Calculated properties

LiNbIrAl in P$\bar{4}$2m, (100) in-plane biaxial strain of +1.6% by PBEsol -> N(E) within ~0.4 eV of E$_{F}$ 0.272 states/eV per atom, energy difference ΔE with respect to the unstrained lattice 5.354 meV/atom, average of the two in-plane principal stresses (tension taken as positive) 3.623 GPa
RuIrO$_{4}$ in Pmn2$_{1}$, (001) in-plane biaxial strain of -1.2% by MS1 (remark: doubtful: the average over energy may be far from the value at the Fermi level itself, and can even change the other way) -> N(E) within ~0.4 eV of E$_{F}$ 0.442 states/eV per atom
HfTiSn2Se2Te6 in P1 by r2SCAN+D3(BJ)-ATM -> N(E) within ~0.4 eV of E$_{F}$ 0.361 states/eV per atom
W$_{2}$TiMoTe$_{8}$ in P3m1, uniaxial [1$\bar{1}$00] strain of +0.8% by rev-vdW-DF2 -> N(E) within ~0.4 eV of E$_{F}$ 0.318 states/eV per atom, energy difference ΔE with respect to the unstrained lattice 0.405 meV/atom, σ (uniaxial, tension positive) 0.714 GPa
Ti$_{2}$NbCo$_{4}$Ge$_{4}$ in Immm, (010) in-plane biaxial strain of +1.5% by LDA -> N(E) within ~0.4 eV of E$_{F}$ 0.807 states/eV per atom
ordered Ga$_{1.5}$Al$_{1.5}$N$_{2}$As in P3m1 by SCAN -> N(E) within ~0.4 eV of E$_{F}$ 0.111 states/eV per atom
VRu$_{5}$ZrN$_{7}$ in R3m by r2SCAN -> N(E) within ~0.4 eV of E$_{F}$ 0.530 states/eV per atom, degree of spin polarisation around E$_{F}$ 9.64 %
Lu$_{6}$P$_{3}$As$_{2}$Bi in C2/m by r2SCAN -> N(E) within ~0.4 eV of E$_{F}$ 0.111 states/eV per atom
Nb2Co3Ge in P63/mmc by r2SCAN -> N(E) within ~0.4 eV of E$_{F}$ 1.075 states/eV per atom
L10 PdFe in P4/mmm by GAM (remark: not the ground state) -> N(E) within ~0.4 eV of E$_{F}$ 1.491 states/eV per atom, maximum local spin moment 3.328 μB, magnetocrystalline anisotropy energy (positive for an easy axis) 0.197 meV/atom, uniaxial magnetocrystalline anisotropy constant K$_{u}$ (positive for easy axis) 2.160 MJ/m³, local orbital moment on the most magnetic species 0.145 μB; vs expt.: ordered moment 3.01 μB (for Fe, extrapolated from room temperature to 0 K, by neutron diffraction), magnetic anisotropy constant 1.8 MJ/m³
FeCu$_{12}$In$_{3}$ in P4/mmm by r2SCAN -> N(E) within ~0.4 eV of E$_{F}$ 0.393 states/eV per atom, degree of spin polarisation around E$_{F}$ -31.99 %, maximum local spin moment 3.031 μB
MgNiAgIn in P$\bar{4}$2m by SCAN+rVV10 -> N(E) within ~0.4 eV of E$_{F}$ 0.394 states/eV per atom
MnPt$_{2}$ in Pnma by TM -> N(E) within ~0.4 eV of E$_{F}$ 0.649 states/eV per atom, maximum local spin moment 3.656 μB
Si$_{7}$C$_{5}$Ge$_{2}$ in R3m, at 2 GPa by HSE06 -> N(E) within ~0.4 eV of E$_{F}$ 0.145 states/eV per atom
CuCrO$_{4}$ (cupric chromate) in Cmcm, +1.6% axial strain along [100] at fixed cross-section by PBEsol (remark: doubtful: this method may have relaxed the cell to another structure than the given one) -> N(E) within ~0.4 eV of E$_{F}$ 0.429 states/eV per atom
Y$_{4}$SnPTe$_{2}$ in P2/m, P2/m configuration, 46% heteroatomic pairs by PBEsol -> N(E) within ~0.4 eV of E$_{F}$ 0.324 states/eV per atom